Simulation summary

crystal & space group & case & functional & remark & result & expt. \\
\hline
Sr2Nb2O7 & Cmc21 & -3% uniaxial strain along [100] & DFT-r2SCAN & - & cell volume per atom 14 Å3/atom & unstrained Sr2Nb2O7 (Cmc21): volume 13.58 Å³/atom (diffraction) \\
potassium silver oxide KAgO$_2$ & No. 47 & - & DFT-HSE06 & - & calculated minimum direct energy gap 2.844 eV; reciprocal of the direction-averaged inverse hole effective mass 1.665 m0 & - \\
Pb2Sn6Se7S & Cm & -2% biaxial strain in the (010) plane & rev-vdW-DF2 & doubtful & conduction-band effective mass 0.19 m0 & - \\
MnIn12 & Im-3 & at 2 GPa & DFT-r2SCAN & - & cell volume per atom 24 Å3/atom & - \\
RhAgIr$_6$ intermetallic & No. 123 & - & DFT-HSE06 & without LO-TO splitting & ω$_{max}$(Γ) 229 cm-1 & - \\
C$_4$H$_6$N$_4$O$_3$S$_2$ & No. 2 & -1% biaxial strain in the (100) plane & PET-MAD-S 1.6+D3(BJ) (machine-learned potential) & - & cell volume per atom 10 Å3/atom & unstrained C4H6N4O3S2 (P-1): volume 10.81 Å³/atom (100 K, diffraction) \\
scandium uranium copper silicide ScU$_3$Cu$_8$Si$_8$ & No. 107 & - & HSE12s & - & calculated E$_g$ 0.0 eV & - \\
Al$_4$SiSnTe$_2$ & No. 82 & +2% biaxial strain in the (001) plane & DFT-HSE06 & - & calculated minimum direct energy gap 1.502 eV; E$_{strain}$ 5.653 meV atom⁻¹; ⟨σ$_∥$⟩ (tension positive) 1.571 GPa & - \\
carbon dioxide & No. 167 & - & DFT (LDA) & - & formation energy -1.4 eV/atom & - \\
Al$_2$B$_3$N$_3$Sb$_2$ & No. 160 & - & r2SCAN+rVV10 & - & cell volume per atom 13 Å3/atom & - \\
copper selenide Cu$_3$Se$_2$ & No. 155 & - & DFT-PBEsol & - & electronic density of states near the Fermi level (within about 0.2 eV) 0.809 states/eV per atom; modulus of rigidity (Hill average) 22.95 GPa; modulus of elasticity (Hill average) 63.19 GPa; elastic stiffness c11 121.3 GPa; elastic stiffness c12 66.39 GPa; elastic stiffness c13 71.00 GPa & - \\
Ir3Ge & Pm-3m & on the lattice of Ni3Ge & DFT-HSE06 & - & B$_0$ 932 GPa & - \\
PbZrO3 & Amm2 & - & CHGNet 0.3.0+D3(BJ) (machine-learned potential) & - & cell volume per atom 15 Å3/atom & volume 14.36 Å³/atom (diffraction) \\
BeCd3Se2Te2 & Pmm2 & - & DFT-PBEsol & - & onset of the high-absorption region (α ≥ 10/μm) 2.159 eV; R at 589 nm 28.99 %; index of refraction at 589 nm 3.271; 589 nm extinction coefficient 0.427; index of refraction at 193 nm 1.627; 193 nm extinction coefficient 2.176 & - \\
zirconium molybdenum germanide Zr$_2$MoGe$_6$ & No. 21 & - & DFT (LDA) & - & calculated E$_g$ 0.0 eV & - \\
Mg$_2$S$_5$Se$_2$Zn$_5$ & No. 8 & - & PET-OMat-S (machine-learned potential) & - & modulus of rigidity (Hill average) 26.59 GPa; modulus of elasticity (Hill average) 69.51 GPa; Poisson's ratio (Voigt–Reuss–Hill average) 0.307; longitudinal sound velocity v$_l$ (polycrystalline) 5.050 km s⁻¹; transverse sound velocity v$_t$ of the polycrystalline aggregate 2.664 km s⁻¹; θ$_D$ from the mean sound velocity 316.6 K & - \\